Q: What does DFT (r2SCAN) give for tetragonal Ni4HoP2 (P42/mnm) (remark: without LO-TO splitting)?
A: The ω_max(Γ) is 365 1/cm.

Task: estimate the DFT (r2SCAN) result for monoclinic WMgO4 (P2/c) (remark: without LO-TO splitting).
Answer: ω_max(Γ) 919 1/cm
In experiments on it, the highest zone-centre phonon is 916.8 cm⁻¹ (wolframite, highest Raman-active mode (Ag); infrared modes not listed, Raman spectroscopy).

Q: What does r²SCAN+U+rVV10 give for trigonal Tc2CoO8 (P-3m1) (remark: has imaginary modes; without LO-TO splitting)?
A: The ω_max(Γ) is 979 1/cm.

Q: What does DFT (r2SCAN) give for D019 Fe3Ge (P63/mmc) (remark: without LO-TO splitting)?
A: The ω_max(Γ) is 292 1/cm.

Q: What does r²SCAN+rVV10 give for orthorhombic AuLaTe2 (Pbcm) (remark: without LO-TO splitting)?
A: The ω_max(Γ) is 164 1/cm.

Task: estimate the r²SCAN+U result for cubic V4SnS8 (F-43m) (remark: without LO-TO splitting).
Answer: ω_max(Γ) 402 1/cm

Task: estimate the DFT (r2SCAN) result for cubic double perovskite InSr2SbO6 (remark: has imaginary modes; without LO-TO splitting).
Answer: ω_max(Γ) 822 1/cm

Q: What does DFT (r2SCAN) give for monoclinic ScLiGe2O6 (P21/c) (remark: without LO-TO splitting)?
A: The ω_max(Γ) is 939 1/cm.

Q: What does DFT (r2SCAN) give for orthorhombic CrGaS3 (Pnma) (remark: without LO-TO splitting)?
A: The ω_max(Γ) is 406 1/cm.

Task: estimate the DFT (r2SCAN) result for tetragonal Pd5MgP (P4/mmm) (remark: without LO-TO splitting).
Answer: ω_max(Γ) 314 1/cm

Task: estimate the DFT (r2SCAN) result for orthorhombic Gd5La3O12 (I212121) (remark: without LO-TO splitting).
Answer: ω_max(Γ) 551 1/cm

Task: estimate the r²SCAN+rVV10 result for triclinic Ta2AgF12 (P-1) (remark: without LO-TO splitting).
Answer: ω_max(Γ) 730 1/cm

Task: estimate the DFT (r2SCAN) result for trigonal AgYS2 (P3m1) (remark: without LO-TO splitting).
Answer: ω_max(Γ) 320 1/cm

Task: estimate the DFT (r2SCAN) result for monoclinic ZnBa3Si2 (P21/c) (remark: without LO-TO splitting).
Answer: ω_max(Γ) 372 1/cm

Q: What does r²SCAN+U give for rutile FeF2 (P42/mnm) (remark: without LO-TO splitting)?
A: The ω_max(Γ) is 503 1/cm.
In the lab, FeF2 (P42/mnm) shows a highest zone-centre phonon of 494 cm⁻¹ (Raman).

Q: What does DFT (r2SCAN) give for InGa7As8 (F-43m) (remark: without LO-TO splitting)?
A: The ω_max(Γ) is 259 1/cm.